r2SCAN meta-GGA predicts that W5Si3-type Cr₅Si₃ (nonmagnetic calculation) has a cell volume per atom of 11.5 Å^3/atom. As measured, Cr5Si3 (I4/mcm) has a volume of 12.18 Å³/atom (diffraction). r2SCAN+U gives monoclinic SnTi₃Mn₂O₁₂ (C2/m) a cell volume per atom of 10.7 Å^3/atom. r2SCAN meta-GGA gives olivine-type Ca₂SiSe₄ a cell volume per atom of 28.4 Å^3/atom. r2SCAN meta-GGA gives tetragonal SnPdBaS₄ (I4/mcm) a cell volume per atom of 27.9 Å^3/atom. r2SCAN+U+rVV10 predicts that monoclinic Sn₂Ti₅O₁₂ (P2₁/m) has a cell volume per atom of 19.9 Å^3/atom. r2SCAN+rVV10 predicts that monoclinic SrIn₂P₄S₁₂ (P2) has a cell volume per atom of 24.0 Å^3/atom. r2SCAN meta-GGA gives Li2BiSbO6 (Pnn2) a cell volume per atom of 11.5 Å^3/atom. r2SCAN meta-GGA predicts that Fe5SiB2 (I4/mcm) has a cell volume per atom of 9.9 Å^3/atom.